First-principles data

At the r²SCAN+D3(BJ) level, a sheet of HfZr2SnS8 [Cm] (2 layers) (remark: doubtful: differences from other cells or methods may come from unequal k-meshes, smearings or other settings) shows a harmonic average of the effective mass of holes over crystal directions of 0.379 m_e.
According to PET-OMat-S (machine-learned potential), the Se_i (q = 0) defect in B3 BeSe (54-atom cell, Se-rich) has a formation enthalpy of 4.43 eV.
At the DFT (PBE) level, the (100) facet of orthorhombic Ge3 Sn1 [Pmn21, No. 31] (6.3 Å film, hydrogen-capped) shows a slab thickness between the outermost non-H nuclei of 4.201 Å and a d_min (non-H atoms only) of 2.468 Å.
According to revPBE, L10 NiFe has a magnetic moment of 1.63 μB per atom. As measured, NiFe (alloy, Fm-3m) has a saturation moment per atom of 1.64 μB (magnetic induction).
At the PBE+D3 level, the (100) facet of β-Ga2O3 (6.1 Å film) shows an E_vac − E_CBM of 5.03 eV. In the lab, it shows an electron affinity of 4 eV (single crystal, (100) face, photoemission spectroscopy).
According to DFT (PBE), trigonal Cd2 P2 Sr1 [P-3m1, No. 164] has an average volume per atom of 24.4 A^3/atom.
According to DFT (PBE), tetragonal F2 K1 Li1 [I-42d, No. 122] has an ε(0) of 8.4.
At the r2SCAN meta-GGA level, the (110) facet of tetragonal Hf2 Rh1 V1 [P4/mmm, No. 123] (6.8 Å film) shows an electron work function of 4.36 eV.
At the DFT (PBEsol) level, the (100) facet of B27 TiSi (13.1 Å film) (remark: doubtful: it includes the strain energy of another functional's geometry) shows a surface energy of 2.55 J/m^2.
At the HSE06@PBE level, the (010) facet of orthorhombic Ge1 O8 Si1 Sn2 [Cmm2, No. 35] (9.6 Å film) shows an E_vac − E_CBM of 6.04 eV.
According to DFT (PBEsol), trigonal C1 Mo3 N3 Nb1 [P3m1, No. 156] has a mean density of states in a window of roughly ±0.4 eV centred on EF of 0.371 states/eV per atom.
According to DFT (PBE), cubic Al1 Ru3 Sc4 [Im-3m, No. 229] has a computed energy gap of 0.00 eV.